DFT results

We ran PET-OMat-S (machine-learned potential) on CoNiGeSi [P21] and found that its E_form is -0.33 eV atom⁻¹. We ran DFT (r2SCAN) on TaW [P2/m, No. 10] (uniaxial strain ∥ [100]: +1%) and found that its atomic volume is 16.9 A^3/atom. We ran DFT (PBEsol) on ordered Ge0.5Sn0.5O2 [F-43m, No. 216] and found that its computed smallest direct gap is 2.041 eV. When HfMoN2 [P-3m1] is calculated with SevenNet-l3i5 (machine-learned potential), the C44 is 91.20 GPa, the νH is 0.372, the vL (polycrystal) is 6.554 km/s, the speed of sound (shear waves, polycrystal) is 2.957 km/s and the elastic Debye temperature θD is 443.2 K. We ran HSE03 on αII-VPO5 and found that its computed smallest direct gap is 3.374 eV. We ran PET-OMat-S (machine-learned potential) on CdNi3O4 [Pm-3m, No. 221] and found that its atomic volume is 10.7 A^3/atom. When NaPd3 [I4/mmm] (+1% biaxial strain in the (001) plane) is calculated with DFT (PBEsol), the atomic volume is 15.5 A^3/atom. When PbSn2Se3 [P-3m1, No. 164] (uniaxial ε_[0001] = -4.5%, ε⊥ = 0) is calculated with DFT (PBEsol), the lowest optical phonon frequency at Γ (imaginary shown as negative) is 61.13 cm⁻¹. When Mg2HfZrO6 [Fm-3m, No. 225] is calculated with revPBE, the computed smallest direct gap is 0.944 eV. Experiment gives unstrained BaF2 (fluorite, Fm-3m) a smallest direct gap of 11.0 eV (single crystal, Γ15-Γ1 interband transition, above exciton peak, reflection spectra). When BaF2 [Fm-3m, No. 225] (keeping the SrF2 lattice) is calculated with GW (G0W0@PBE), the computed smallest direct gap is 10.45 eV. As measured, unstrained SrTiO3 (Pm-3m) has an electronic permittivity of 6.1 (refractive index squared). We ran DFT (PBEsol) on cubic perovskite SrTiO3 (+1.5% equibiaxial strain in (001)) and found that its lowest optical phonon frequency at Γ (imaginary shown as negative) is -163.6 cm⁻¹ and its mean clamped-ion dielectric constant is 6.396. We ran DFT (PBE) on Pb2YTaS6 [C2/m, No. 12] and found that its density ρ is 5.904 g/cm3, its average nearest-neighbor distance is 2.570 angstrom, its a is 11.94 angstrom, its b-axis lattice constant is 7.073 angstrom, its c-axis length is 7.118 angstrom and its β (conventional cell) is 124.9 deg. We ran DFT (PBEsol) on orthorhombic La2TiO5 and found that its electron effective mass m* is 2.07 m₀. When AlVSe4 [I-4] is calculated with DFT (PBE) (remark: doubtful: the gap is so narrow that the bands may be inverted), the directionally averaged hole effective mass (harmonic mean) is 0.578 m₀. We ran DFT (PBE) on YCrAl3 [Pnma, No. 62] and found that its largest local magnetic moment (spin contribution) is 2.310 Bohr magnetons. When InS [C2/m] is calculated with PBE+D3(BJ), the average distance from the S site to its 3 nearest neighbors is 2.590 angstrom. We ran PET-MAD-S 1.6 (machine-learned potential) on Mg2BVO6 [R3] (-4.5% uniaxial strain along [11-20]) and found that its energy relative to the unstrained structure is 16.38 meV/atom and its axial stress under uniaxial loading (tensile positive) is -12.39 GPa. When ordered In0.2Al0.8Sb [R3m, No. 160] is calculated with DFT (PBEsol), the atomic volume is 30.3 A^3/atom. When Ti2CuAl [Cmmm, No. 65] (under an applied pressure of 2 GPa) is calculated with DFT (PBE), the electronic DOS in a window of about ±0.2 eV centered on the Fermi energy is 1.036 states/eV per atom and the average electron speed at the Fermi level is 3.008 10⁵ m/s. We ran r2SCAN+rVV10 on BaPbTi2O6 [P4/mmm] and found that its computed band gap Eg is 2.23 eV. When WZrS2Se2 [P3m1, No. 156] is calculated with PET-OMat-S (machine-learned potential) (remark: doubtful: it includes the strain energy of another functional's geometry), the E_form is -0.90 eV atom⁻¹. We ran DFT-LDA on a freestanding sheet of As2Se3 (-2.4% uniaxial strain along the shortest lattice vector) and found that its computed smallest direct gap is 0.951 eV. Measurements on TlBr (Fm-3m) find a = 6.56 Å (film). Measurements on TlBr (Pm-3m) find a density of 7.5 g/cm³ (298 K). When rocksalt TlBr [Fm-3m, No. 225] is calculated with DFT (PBEsol), the density ρ is 6.750 g/cm3, the average nearest-neighbor distance is 3.270 angstrom, the a is 6.540 angstrom and the average distance from the Br site to its 6 nearest neighbors is 3.270 angstrom. Experiment gives HgBrI (alloy, Cmc21) a band gap of 2.7 eV (approximate absorption edge from UV-vis diffuse reflectance). When HgBrI [P-4m2] is calculated with PBE+D3(BJ), the computed band gap Eg is 0.86 eV.